Simulation summary

Hg3BeS4 (Amm2) was studied in r2SCAN, where its volume equals 23 Å³/atom.
SnCoLa5 (P4/mmm) was studied in LDA, where its reflectance at 589 nm equals 61.00 %, its refractive index at 589 nm equals 2.670, its extinction coefficient at 589 nm equals 3.730, its refractive index at 193 nm equals 0.593 and its extinction coefficient at 193 nm equals 2.026.
Within HSE06+D3(BJ), C18H18Cl2N2O2 (P-1) (-1% biaxial strain in the (010) plane) is found to have a calculated smallest direct gap of 3.884 eV and a hole mass (harmonic mean over directions) of 2.869 m_e.
Pb3MgS2Se2 (R3m) was studied in PET-MAD-S 1.6 (machine-learned potential), where its elastic constant C44 equals 38.55 GPa, its Poisson's ratio (Hill average) equals 0.294, its longitudinal speed of sound in a polycrystal equals 3.611 km/s, its transverse speed of sound in a polycrystal equals 1.952 km/s and its elastic Debye temperature equals 219.5 K.
Within r²SCAN+D3(BJ), Cu2SiS2Te (Imm2) is found to have a calculated smallest direct gap of 1.158 eV.
Within HSE06, Al3Zn3Ti2 (Pmmm) (remark: doubtful: it includes the strain energy of another functional's geometry) is found to have a formation energy of -0.4 eV/atom.
Within LDA, SnSr2Cl8 (C2/m) is found to have a calculated band gap of 1.9 eV.
Within EAM (force field), CuCoTi (I4mm) (remark: doubtful: it relaxed to a cell whose proportions differ from the given one's by over 8%) is found to have an elastic constant C11 of 126.4 GPa, an elastic constant C12 of 131.0 GPa, an elastic constant C13 of 118.8 GPa, an elastic constant C33 of 148.4 GPa and an elastic constant C44 of 85.72 GPa.
silicon(IV) oxide (SiO2) (I4_1/amd) was studied in HSE06, where its calculated band gap equals 7.5 eV. In experiments on SiO2 (P3121), the band gap is 8.6 eV (XPS valence edge plus core-level electron energy loss onset).
Within PET-OMat-S (machine-learned potential), rock-salt zinc(II) sulfide (-0.8% (001) biaxial strain) is found to have an energy relative to the unstrained cell of 0.921 meV/atom and a mean in-plane stress, positive in tension of -1.098 GPa.
Within SCAN, Sn3S2Se4 (P-3m1) (P-3m1 ordering, 17% unlike pairs) (remark: doubtful: it includes the strain energy of another functional's geometry) is found to have an energy relative to the P-3m1 order with 33% unlike pairs of -0.036 meV/atom.
Within r2SCAN, FeRu2Ti3 (P4/mmm) (under an applied pressure of 12 GPa) is found to have a change in volume of -4.794 %.
Within PBEsol, Fe3V (I4/mmm) (remark: doubtful) is found to have a density of states within about 0.2 eV of the Fermi level of 0.912 states/eV per atom, a mean Fermi velocity of 3.228 10⁵ m/s, a spin polarisation near the Fermi level of -40.74 % and a largest spin moment on one atom of 2.113 μB.
Pt2K4Te3Se (Cm) (+1.6% (100) biaxial strain) was studied in PBEsol, where its energy relative to the unstrained cell equals 2.973 meV/atom and its mean in-plane stress, positive in tension equals 0.982 GPa.
Within PBEsol, Ag5Pt3 (Cmmm) is found to have a volume of 16 Å³/atom.
Ta4CrW3N4 (I4mm) (+3% biaxial strain in the (001) plane, other dimensions held) was studied in r2SCAN, where its mean distance to the nearest neighbour equals 2.191 Å, its shortest distance from Cr to its first shell of neighbours equals 2.100 Å and its longest distance from Cr to its first shell of neighbours equals 2.100 Å.
Within HSE06, SnHgAg2S2Se2 (Amm2) is found to have an onset of strong absorption (10 per μm) of 2.043 eV, a reflectance at 589 nm of 26.54 %, a refractive index at 589 nm of 3.025, a refractive index at 193 nm of 2.239 and an extinction coefficient at 193 nm of 1.386.
Within PBEsol, pyrite platinum dinitride (-1.6% (001) biaxial strain) is found to have an energy relative to the unstrained cell of 14.13 meV/atom and a mean in-plane stress, positive in tension of -15.23 GPa.
Co4Sc3LaGe2Si2 (I4mm) was studied in r2SCAN, where its density of states within about 0.4 eV of the Fermi level equals 0.668 states/eV per atom.
Ga2Al2NP3 (Cm) (+1% biaxial strain in the (100) plane) was studied in HSE06, where its electron effective mass equals 0.33 m_e.
ScNbMnFe (P42/mmc) (+3% biaxial strain in the (001) plane) was studied in PBEsol, where its strain normal to the (001) plane equals -1.889 %.
CaMg (Pm-3m) was studied in r2SCAN, where its elastic constant C44 equals 28.18 GPa, its Poisson's ratio (Hill average) equals 0.257, its longitudinal speed of sound in a polycrystal equals 5.250 km/s, its transverse speed of sound in a polycrystal equals 3.004 km/s and its elastic Debye temperature equals 315.2 K.
SnNiCu (P-62m) (in the unit cell of PdNiSn) was studied in PBEsol+DMFT, where its calculated band gap equals 0.0 eV.
Within PBEsol, Li3Ge (Fm-3m) is found to have a calculated band gap of 0.0 eV.